Computed values

The (110) surface plane of B₂Ni₃Pd in Fmm2, No. 42 (3.7-Å-thick slab) was studied in r2SCAN meta-GGA (remark: doubtful: the cells may differ in a second way, such as a distortion that only some of them made, so their differences needn't come from the stated change), where its DOS within ~0.2 eV of EF equals 0.660 states/eV per atom.
Within HSE06 hybrid DFT, the (010) surface plane of AgCa₂Cu₂ in C2/c, No. 15 (8.4-Å-thick slab) is found to have a theoretical band-gap energy of 0.00 eV.
Within r2SCAN meta-GGA, the (101) surface plane of Rh₃Si in I4/mcm, No. 140 (10.8-Å-thick slab) is found to have a surface energy γ of 2.08 J/m^2.
CdPb₄S₃Te₂ in Immm, No. 71 was studied in HSE06 hybrid DFT, where its average volume per atom equals 28.8 Å³ per atom.
Within SevenNet-0 (machine-learned potential), the (110) surface plane of Sc₄SrZn₅ in P4/mmm, No. 123 (9.6-Å-thick slab) is found to have a surface energy γ of 0.83 J/m^2.
Within DFT-LDA, the neutral Cd vacancy (V_Cd) (site 2 of 5) in Cd₅S₆SeZn₂ in R3m, No. 160 (42-atom supercell, elemental reference states) (remark: doubtful: it includes the strain energy of another functional's geometry) is found to have a ΔEf of 4.12 eV.
The (010) surface of Ca6Pt5Ag in Cmmm (7.3 Å film) was studied in HSE06 hybrid DFT (remark: doubtful), where its WF equals 2.99 eV.
The (010) surface plane of Ag₂GeSr₂ in C2/c, No. 15 (6.0-Å-thick slab) was studied in HSEsol, where its DOS within ~0.2 eV of EF equals 0.552 states/eV per atom.
PtSbSr in P6̄m2, No. 187 was studied in AM05 (remark: doubtful), where its DOS within ~0.4 eV of EF equals 0.476 states/eV per atom.
An As-on-vanadium substitution (As_V) in scheelite-type scandium vanadate (substituted fraction x = 1/8) was studied in B3LYP, where its theoretical largest energy gap near the Fermi level equals 4.391 eV and its theoretical ε(lowest unoccupied) − ε(highest occupied) equals 4.391 eV. Experiment gives undoped ScVO4 (I41/amd) an optical gap of 3.49 eV (77 K, lowest band of the luminescence excitation spectrum).
Zr2Co2Al in Immm was studied in r²SCAN+rVV10+SOC, where its DOS within ~0.4 eV of EF equals 0.837 states/eV per atom.
Within HSE06 hybrid DFT, the neutral Al vacancy (V_Al) (next to 4 As) in Al₆As₅P in C222, No. 21 (48-atom supercell, elemental reference states) is found to have a ΔEf of 4.79 eV.
Within HSE06 hybrid DFT, the neutral Zn vacancy (V_Zn) (5-fold site) in Ba₂Ga₄MgZn₃ in P4̄m2, No. 115 (30-atom supercell, elemental reference states) (remark: doubtful: it includes the strain energy of another functional's geometry) is found to have a ΔEf of 1.19 eV.
A Ge-on-Tl substitution (Ge_Tl) in O₇Pt₂Tl₂ in Fd3̄m, No. 227 (substituted fraction x = 1/8) was studied in MACE-MPA-0 (machine-learned potential), where its substitution energy E_sub equals -1.29 eV.
Cd substituting for Ag in Ag2TiF6 in P-31m (1 in 6) was studied in DFT-LDA, where its theoretical largest energy gap near the Fermi level equals 1.754 eV and its theoretical ε(lowest unoccupied) − ε(highest occupied) equals 0.000 eV.
A (110) slab of HfPbPt (~11 Å thick, outermost Pb replaced by Ge) was studied in SOGGA, where its WF equals 4.08 eV.
S₆Se₂Sn₃Ta in Pm, No. 6 was studied in r²SCAN+D3(BJ), where its a-axis length equals 5.994 Å, its unit-cell edge length b equals 3.616 Å, its unit cell dimension c equals 13.01 Å, its density equals 5.228 g cm⁻³, its mean nearest-neighbour (NN) spacing equals 2.538 Å and its lattice angle β of the conventional cell equals 90.71 °.
C₄HfTa₂W in R3m, No. 160 was studied in DFT (PBEsol), where its E_f equals -0.59 eV atom⁻¹.
Fe₁₃Ir₃ in P4/mmm, No. 123 was studied in r2SCAN meta-GGA, where its a-axis length equals 5.849 Å, its unit cell dimension c equals 5.826 Å, its density equals 10.85 g cm⁻³, its mean nearest-neighbour (NN) spacing equals 2.515 Å and its average distance between Ir and its 8 nearest neighbours equals 2.539 Å.
The (001) surface plane of CMg₂Ni₄ in I4₁/amd, No. 141 (5.6-Å-thick slab) was studied in BEEF-vdW, where its DOS within ~0.2 eV of EF equals 0.810 states/eV per atom.
Within HSE12, FeBiO4 in Cmmm is found to have a magnetic moment of 0.83 μB/atom.
A P-on-Ge substitution (P_Ge) (next to 2 Ge and 2 Sn) in GeSn in Cm, No. 8 (substituted fraction x = 1/18) was studied in DFT-LDA (remark: doubtful: it includes the strain energy of another functional's geometry), where its substitution energy E_sub equals 0.34 eV.
Within DFT (PBEsol), the (110) surface plane of CCuHf₃ in Cmcm, No. 63 (6.3-Å-thick slab) is found to have a WF of 3.23 eV.
Within mBEEF, a neutral Al vacancy (next to 4 N) in Al5N4As in Cm (30-atom cell, from the pure elements) (remark: doubtful: it includes the strain energy of another functional's geometry) is found to have a ΔEf of 5.66 eV.
As₄S₃Te₃ in Cm, No. 8 was studied in rev-vdW-DF2, where its average volume per atom equals 24.6 Å³ per atom.
A neutral Sn-on-Ge antisite (Sn_Ge) in Cu₂GeLa₂Sn in P6̄m2, No. 187 (24-atom supercell, elemental reference states) was studied in DFT (PBEsol), where its ΔEf equals 0.19 eV.
Ag₂In₂STe₃ in C2, No. 5 was studied in DFT (PBEsol), where its mixing enthalpy with respect to I4̄2d AgInTe₂ and I4̄2d AgInS₂ equals 14.16 meV per atom.
AlRuZr in P31m, No. 157 was studied in DFT (PBEsol), where its DOS within ~0.4 eV of EF equals 0.684 states/eV per atom.
The (100) surface of GaAs in P42/mnm (10.4 Å film) was studied in DFT (PBEsol), where its E_vac − E_VBM equals 5.03 eV. Experimentally, GaAs (F-43m) has an ionisation energy of 5.4 eV (single crystal, (100) face, 298 K, photoemission yield spectroscopy).
Mg2SnGe2O8 in C2/m was studied in HSE12s, where its theoretical band-gap energy equals 5.09 eV.
Within rev-vdW-DF2, C₄F₄N₄SSe₃Sn₄ in Pm, No. 6 (remark: doubtful) is found to have a harmonic mean of the directional hole effective masses of 1.149 mₑ.
Within r2SCAN meta-GGA, the (100) surface plane of CoPt₂W in I4/mmm, No. 139 (7.5-Å-thick slab) is found to have a WF of 5.14 eV.